Calculated properties

ordered MgS$_{0.5}$Te$_{0.5}$ (P3m1, no. 156) was studied in PET-OMAD-S (machine-learned potential), where its volume per atom equals 27.5 Å3/atom.

Within rev-vdW-DF2, tetragonal PbTiO3 (P4mm) is found to have a unit cell dimension a of 3.901 Å, a ρ of 7.859 g/cm^3 and an average nearest-neighbour interatomic distance of 2.013 Å. In the lab, it shows a = 3.904, c = 4.152 Å (tetragonal perovskite, 300 K) and a density of 7.78 g/cm³ (ceramic).

ScGaAl2O6 (R3) (R3 order with 50% unlike pairs) was studied in DFT-PBEsol, where its ρ equals 4.583 g/cm^3, its average nearest-neighbour interatomic distance equals 1.906 Å, its unit cell dimension a equals 4.972 Å and its lattice constant c equals 26.88 Å.

Mg$_{2}$ZnO$_{3}$ (P-3m1, no. 164) was studied in PBE0@PBE, where its calculated smallest direct gap equals 4.907 eV.

Mg$_{2}$CaHgTe$_{4}$ (R3m, no. 160) was studied in SevenNet-l3i5 (machine-learned potential), where its volume per atom equals 29.2 Å3/atom.

Within PBE0, AgInSeS (I2$_{1}$2$_{1}$2$_{1}$, no. 24) is found to have a calculated band gap of 1.80 eV.

Within DFT-PBE, MgZnO2 (Pmn21) is found to have a calculated band gap of 1.79 eV. Experimentally, Mg0.5Zn0.5O (alloy) has a band gap of 4.5 eV (film, metastable solid solution).

orthorhombic tridymite (SiO$_{2}$) (C222$_{1}$, no. 20) (biaxially strained by -2% in the (001) plane) was studied in DFT-PBEsol, where its volume per atom equals 14.8 Å3/atom. As measured, unstrained SiO2 (C2221) has a volume of 15.08 Å³/atom (diffraction).

In$_{2}$GaP$_{3}$ (Imm2, no. 44) (-1.6% [001] uniaxial strain) was studied in DFT-r2SCAN (remark: without LO-TO splitting), where its ω$_{max}$(Γ) equals 367 cm^-1.

Within WC, rorisite (CaFCl) (P4/nmm, no. 129) is found to have a calculated smallest direct gap of 5.578 eV.

TlGaO2 (P4mm) was studied in rev-vdW-DF2, where its formation energy from the elements equals -1.07 eV/atom.

Within DFT (LDA), rock salt GaAs is found to have a density of states within about 0.2 eV of the Fermi energy of 0.535 states/eV per atom, a mean Fermi velocity ⟨v$_{F}$⟩ of 9.790 10⁵ m/s and an E − E$_{ZB}$ of 253.8 meV atom⁻¹.

Within DFT-PBE, Ni$_{2}$PCl (P-4m2, no. 115) (biaxially strained by +1% in the (001) plane) is found to have a wavenumber of the lowest-lying optical phonon at the Brillouin zone centre (negative if imaginary) of 111.7 cm^-1.

Cs$_{2}$AuInCl$_{6}$ (Pmn2$_{1}$, no. 31) (constrained to the Cs$_{2}$AuInBr$_{6}$ lattice) was studied in DFT-PBE, where its calculated band gap equals 1.09 eV.

Ga$_{2}$AlN$_{2}$Sb (P3m1, no. 156) was studied in PET-OMat-S (machine-learned potential) (remark: without LO-TO splitting), where its ω$_{max}$(Γ) equals 629 cm^-1.

Within PET-OMat-S+D3(BJ) (machine-learned potential), As$_{2}$Te$_{3}$ (C2/m, no. 12) (+1.6% [100] uniaxial strain) is found to have a wavenumber of the lowest-lying optical phonon at the Brillouin zone centre (negative if imaginary) of 51.48 cm^-1.

TlNiVO$_{4}$ (Pnma, no. 62) was studied in PBE+U, where its volume per atom equals 11.3 Å3/atom.

Within PW91, FeS (F-43m, no. 216) (remark: doubtful: it includes the strain energy of another functional's geometry) is found to have an energy relative to the P63/mmc phase of -55.98 meV atom⁻¹.

HfNb$_{5}$C$_{3}$Ge$_{3}$ (P3m1, no. 156) was studied in DFT-PBEsol, where its formation energy from the elements equals 0.17 eV/atom.

InGaAlSb$_{3}$ (Cc, no. 9) was studied in PET-OMat-S (machine-learned potential), where its isotropic shear modulus μ (Hill approximation) equals 23.75 GPa, its Young's modulus E in the Hill approximation equals 60.24 GPa, its highest Γ-point phonon frequency of the simulation cell equals 292.3 cm^-1, its configurational energy relative to the ordered Cm structure containing 71% unlike pairs equals -0.943 meV atom⁻¹, its ν$_{VRH}$ equals 0.268 and its empirically predicted hardness H$_{V}$ equals 3.586 GPa.

W$_{3}$SnC (Pm-3m, no. 221) was studied in DFT-PBEsol, where its formation energy from the elements equals 0.35 eV/atom.

Within DFT-PBE, Pb$_{2}$ZrSnO$_{6}$ (P4mm, no. 99) (-3.6% [001] uniaxial strain, lateral dimensions fixed) is found to have a hole conductivity effective mass (directional harmonic mean) of 0.637 m_0.

Within DFT-PBE, AlSb (Cmcm, no. 63) is found to have a density of states within about 0.4 eV of the Fermi energy of 0.322 states/eV per atom.

Within PET-MAD-S 1.6 (machine-learned potential), ordered Sr$_{0.5}$Ca$_{1.5}$ZnP$_{2}$ (Amm2, no. 38) (remark: without LO-TO splitting) is found to have an ω$_{max}$(Γ) of 428 cm^-1.